Calculated properties

- Nb$_2$AgO$_6$ [P-1, #2]: PET-OMat-S (machine-learned potential) arithmetic mean of the Voigt and Reuss shear moduli 42.59 GPa, Hill Young's modulus E$_H$ 111.4 GPa, ν$_{VRH}$ 0.308, polycrystalline longitudinal elastic wave velocity v$_l$ 5.463 km s⁻¹, speed of sound (shear waves, polycrystal) 2.876 km s⁻¹, Debye temperature (elastic) 397.6 K
- Ti$_4$GaSn [P-6m2, #187], +1% biaxial strain in the (0001) plane: r2SCAN meta-GGA density of electronic states g(E) within roughly 0.2 eV on either side of the Fermi level 0.940 states/eV per atom, strain energy E$_s$ 2.937 meV/atom, direction-averaged in-plane stress σ$_{ip}$ (positive for tension) 2.948 GPa
- Sr3Cu2Zn2Sb4 [P-3m1]: DFT (PBEsol) cell volume per atom 26 Å³/atom
- Y$_5$AgIn$_4$ [P4/mmm, #123]: DFT (PBEsol) density of electronic states g(E) within roughly 0.2 eV on either side of the Fermi level 0.703 states/eV per atom
- Ag$_7$Pt$_2$ [I4/mmm, #139]: r2SCAN meta-GGA cell volume per atom 17 Å³/atom
- Cu$_3$GaTe$_4$ [I-42m, #121]: vdW-DF-cx density of electronic states g(E) within roughly 0.2 eV on either side of the Fermi level 0.609 states/eV per atom
- K$_2$Te$_5$ [C2/m, #12]: PET-MAD-S 1.6 (machine-learned potential) cell volume per atom 38 Å³/atom
- MnIrCoAl [P4$_2$22, #93]: DFT (PBEsol) net magnetic moment μ 1.0 μB/atom
- Si$_4$CSn$_2$Ge [P1, #1], Cm order with 67% unlike pairs: r2SCAN meta-GGA cell volume per atom 21 Å³/atom
- YFeIn [C2/m, #12]: r2SCAN meta-GGA mass per unit volume 6.591 g/cm³, mean distance to the closest neighbouring atom 2.648 Å, a-axis lattice constant 13.16 Å, cell length b 3.812 Å, c-axis lattice parameter 5.320 Å, lattice parameter β (conventional cell) 101.5 deg
- CaF2 [Fm-3m], +3% biaxial strain in the (110) plane, other dimensions held: HSE03 calculated band gap 8.7 eV; vs lab value: unstrained CaF2 (Fm-3m): band gap 12.0 eV (298 K)
- zinc hexafluorostannate [R-3, #148]: r2SCAN meta-GGA cell volume per atom 13 Å³/atom; vs lab value: volume 13.55 Å³/atom (diffraction)